Computed values

Compound, Symmetry, observed, Functional, Result
Nb₇As₄, #12, -, r²SCAN, average volume of niobium atoms by Bader partitioning 15.7 Å^3; average volume of arsenic atoms by Bader partitioning 19.5 Å^3
GaTiI₄, #12, -, r2SCAN+U+rVV10, average volume of gallium atoms by Bader partitioning 21.9 Å^3; average volume of titanium atoms by Bader partitioning 12.1 Å^3; average volume of iodine atoms by Bader partitioning 45.0 Å^3
Ge2AsTe4, C2/m, -, r2SCAN+rVV10, bulk elastic modulus 44 GPa
LiEu2Pd4Si3, P-4m2, -, r²SCAN, density of states at the Fermi level 0.74 per eV per atom
ZrTa₂Nb₂, #166, -, r²SCAN, formation energy from the elements 0.1 eV per atom
germanium oxide (GeO₂), #5, GeO2 (P42/mnm): volume = 9.26 Å³/atom (diffraction), r²SCAN, average volume per atom 16 Å3/atom
YPd₅P₂, #71, -, r²SCAN, ε_2^inter(0.5 eV) 76; ε_2^inter(0.75 eV) 41; ε_2^inter(1 eV) 29; ε_2^inter(1.25 eV) 26; ε_2^inter(1.5 eV) 20; ε_2^inter(2 eV) 13
Sr₃Pd₇Cu₂, #166, -, r²SCAN, C11 154 GPa; C12 76.7 GPa; C13 68.4 GPa; C33 165 GPa; C44 35.5 GPa; C14 9.3 GPa
Tl₂HgIn₂Cl₆, #2, -, r2SCAN+rVV10, average volume per atom 27 Å3/atom
In2PuO6, P42/mnm, -, r2SCAN+U, average Bader charge of In 2.03 e; average Bader charge of Pu 2.73 e; average Bader charge of O -1.13 e
Sc₅TiZn₆, #65, -, r²SCAN, C44 78.4 GPa; C55 75.2 GPa; C66 21.5 GPa
Ba₂Pt₄AgBi₃, #115, -, r2SCAN+rVV10, "optical dielectric constant (real part, 633 nm) 2.6; imaginary part of the dielectric function at 633 nm 18"